{"formula": "TlTaS3", "sg": "Pnma", "experimental value": "volume = 22.97 Å³/atom (diffraction)", "xc": "r2SCAN+rVV10", "average volume per atom [Å3/atom]": 23}
{"formula": "RuPt3", "sg": "P4/nmm", "xc": "r2SCAN meta-GGA", "formation energy per atom [eV/atom]": 0.0}
{"formula": "Ra4GeSiS8", "sg": "Pmc21", "case": "Rb(Ra) defect", "xc": "the study of a defect (r2SCAN+rVV10, against HSE06's band edges, with one trapped carrier's self-interaction removed)", "defect formation energy for a midgap Fermi level, minimized over the allowed atomic chemical potentials [eV]": -0.44}
{"formula": "Mg4Rh7As6(111) surface", "sg": "Im-3m", "xc": "RPBE", "RPBE-calculated hydrogen adsorption energy ΔE_H* [eV]": -0.26, "OH adsorption energy using the revised PBE functional of Hammer, Hansen and Nørskov [eV]": -0.49, "difference in adsorption energy (H minus OH) calculated with the RPBE functional [eV]": 0.23}